First-principles data

According to rev-vdW-DF2, La₂Rh₄FeNiB₂ (I4/mmm, tetragonal) has an electronic density of states near the Fermi level (within about 0.2 eV) of 0.569 states/eV per atom, a DOS spin polarization near EF of -84.57 % and a highest spin magnetic moment among all atomic sites of 1.727 Bohr magnetons.

At the MACE-MPA-0 (machine-learned potential) level, SrMg2Y (P4/mmm) shows a bulk modulus B0 of 29 GPa.

At the rMS-RPBEl level, TiVRuC (P-3m1, trigonal) shows an electronic density of states near the Fermi level (within about 0.2 eV) of 0.661 states/eV per atom.

At the DFT (PBEsol) level, TmZn₂ (Imma, orthorhombic) shows a cell volume per atom of 19.1 Å3/atom. When it is measured, the volume is 19.50 Å³/atom (diffraction).

According to M06-SX, MgYPdAg (F-43m, cubic) has an electronic density of states near the Fermi level (within about 0.2 eV) of 0.536 states/eV per atom and a mean Fermi velocity ⟨vF⟩ of 8.092 10⁵ m/s.

According to r2SCAN+D3(BJ), TaWMo₂S₈ (P3m1, trigonal) (biaxially strained by +1.5% in the (0001) plane, cell otherwise fixed) has an electronic density of states near the Fermi level (within about 0.4 eV) of 0.179 states/eV per atom, an E(ε) − E(0) of 7.250 meV per atom and an average in-plane stress (σxx + σyy)/2 (tensile > 0) of 4.188 GPa.

According to DFT (PBEsol), TiSi₄C₅ (P3m1, trigonal) has an arithmetic mean of the Voigt and Reuss shear moduli of 102.9 GPa, a modulus of elasticity (Hill average) of 265.0 GPa, a c11 of 427.8 GPa, a c12 of 111.8 GPa and a c13 of 89.13 GPa.

At the PBEsol+U level, BaRuAsO₆ (P312, trigonal) (remark: not the ground state) shows an electronic density of states near the Fermi level (within about 0.2 eV) of 0.344 states/eV per atom, a DOS spin polarization near EF of 60.37 % and a highest spin magnetic moment among all atomic sites of 1.734 Bohr magnetons.

According to hybrid DFT (HSE06), ordered Cd₀.₆Hg₀.₄S₀.₈Te₀.₂ (Imm2, orthorhombic) has a calculated smallest valence-to-conduction band gap at the same k-point of 0.734 eV.

According to rVV10, ordered W₀.₅Mo₀.₅S₂ (R3m, rhombohedral) (remark: without LO-TO splitting) has a maximum zone-center phonon frequency (no LO-TO splitting) of 444 cm^-1.

According to optB88-vdW, Rb₂SeI₄ (I4/mmm, tetragonal) has a lowest q = 0 optical phonon frequency ν_opt (minus sign if imaginary) of 21.76 cm^-1.

According to hybrid DFT (HSE06), Li3LaSb2 (P-3m1) (on the lattice of Li3LaBi2) (remark: without LO-TO splitting) has a maximum zone-center phonon frequency (no LO-TO splitting) of 345 cm^-1.

According to DFT (PBEsol), ordered Sc₀.₅In₀.₅N (P4/nmm, tetragonal) (+0.75% (001) biaxial strain) has a cell volume per atom of 11.9 Å3/atom.

According to DFT (r2SCAN), Mn₃NiN (P-4m2, tetragonal) has a magnetic moment per atom of 0.00 Bohr magnetons per atom.

At the DFT (PBEsol) level, NiAlGe (F-43m, cubic) (remark: without LO-TO splitting) shows a maximum zone-center phonon frequency (no LO-TO splitting) of 294 cm^-1.

At the DFT-LDA level, CuAl (Amm2, orthorhombic) (remark: doubtful: it includes the strain energy of another functional's geometry) shows an E_form of -0.03 eV atom⁻¹. Measurements on CuAl (C2/m) find a formation enthalpy of -9.8 kcal/mol (298 K).